At the r²SCAN level, the (131) face of CrB-type vanadium monoboride [Cmcm] shows a surface energy γ of 3.92 J/m².

At the r²SCAN level, tetragonal LaPd2GeP [P4/mmm] shows a cell volume per atom of 18.5 Å^3/atom.

According to PBE, Cu(0.09% Ta) alloy with 200 nm grains separated by Σ5(100) twist boundaries has an activation energy for host-metal diffusion in the solute-covered grain boundary of 1.18 eV and an E_segr of -0.638 eV.

At the r²SCAN level, hexagonal SrLaAl4 [P6/mmm] shows a heat of formation of -0.40 eV/atom.

At the r2SCAN+rVV10 level, tetragonal KPdTe [P4/nmm] shows a magnetic moment of 0.00 μB/atom.

At the r²SCAN level, tetragonal ThCuAsP [P4/nmm] shows a calculated band gap of 0.00 eV.

At the r2SCAN+rVV10 level, orthorhombic Hg2GeO4 [Ccce] shows a calculated direct gap E_g^dir of 0.75 eV.

At the r2SCAN+rVV10 level, orthorhombic Tl2AlSe2Br [Cccm] shows a crystallographic density D_x of 6.46 g/cc and an energy of cohesion of 3.42 eV/atom.

According to the Hubbard-I limit (on PBEsol, with multiplets scaled to measurement), orthorhombic Tm2TeS2 [Immm] has a Hubbard-I f-ion valence of 3 and a Hubbard-I charge-transfer energy Δ_CT (filled bands → f shell) of 3.1 eV.

At the r²SCAN level, monoclinic LaThB2C2 [P21/m] shows a crystallographic density D_x of 7.20 g/cc, a ΔE vs. competing phases of 48 meV atom⁻¹, an energy of cohesion of 6.73 eV/atom and a DOS at the Fermi level of 0.39 per eV per atom.

At the B3LYP-D3(BJ) level, SiHF2(N(C(C)(C)C)C(C)(C)C), 200 °C shows a transition-state energy on oxide of 0.16 eV and a ΔE of reaction on oxide of -1.10 eV.

At the r2SCAN+rVV10 level, Cs2CuSbBr6 [R3m] shows a crystallographic density D_x of 4.46 g/cc, a ΔE vs. competing phases of 28 meV atom⁻¹ and an energy of cohesion of 2.94 eV/atom.

At the VASP (PBEsol with hybrid band edges) level, gallium-doped germanium grown at 720 °C with a dopant concentration of 10^20.27 cm⁻³ (remark: in holes, at the solubility limit) shows a log10 of the maximum achievable doping in cm⁻³ of 20.51.

At the r2SCAN+rVV10 level, trigonal cesium sodium bismuth chloride (Cs2NaBiCl6) [P-3m1] shows a heat of formation of -1.91 eV/atom.

At the r²SCAN level, Ba2BiScO5 [Ima2] shows a crystallographic density D_x of 6.57 g/cc, a ΔE vs. competing phases of 9 meV atom⁻¹ and an energy of cohesion of 5.49 eV/atom.

According to HSE (33% exact exchange) defect energies with PBEsol corrections in mass action, Be-doped GaAs (10^18.5 cm⁻³) grown at 850 °C with an anion share of 0.5 has a log₁₀(p/cm⁻³) of 18.50.

According to VASP (PBEsol with hybrid band edges), P-doped GaSe (10^18.35 cm⁻³) grown at 620 °C with an anion share of 1 has a log₁₀(p/cm⁻³) of 15.92, a log10 of the compensating charge concentration in cm⁻³ of 17.13 and a μ − μ_sat of 0.506 eV.

According to r2SCAN+rVV10, the (101) surface of ZrP2 [Pnma] has a surface energy γ of 1.53 J/m².

According to r2SCAN+rVV10, β-gold monoselenide has an E_exfol of 26.4 meV/Å^2 and an exfoliation energy E_exf (dispersion term omitted) of 9.1 meV/Å^2.

At the r²SCAN level, tetragonal ScNi4As2 [P42/mnm] shows a cell volume per atom of 13.2 Å^3/atom.

According to r²SCAN, monoclinic In(OH)2F [Cc] has a calculated band gap of 3.62 eV.

At the r²SCAN level, orthorhombic zirconium digermanide (ZrGe2) [Cmcm] shows a crystallographic density D_x of 7.18 g/cc, a ΔE vs. competing phases of -43 meV atom⁻¹, an energy of cohesion of 5.10 eV/atom and a DOS at the Fermi level of 0.26 per eV per atom.

According to VASP (PBEsol with hybrid band edges), phosphorus-doped CdTe (10^17.5 cm⁻³) codoped with indium (10^16.3 cm⁻³) and grown at T = 480 °C with anion share 0.3 has a log₁₀(p/cm⁻³) of 17.05, a decimal logarithm of the solubility in atoms per cubic centimetre of 16.75 and a μ − μ_sat of 0.211 eV.

According to HSE06, orthorhombic Li4TaN3 [Ibca] has a calculated direct gap E_g^dir of 4.00 eV.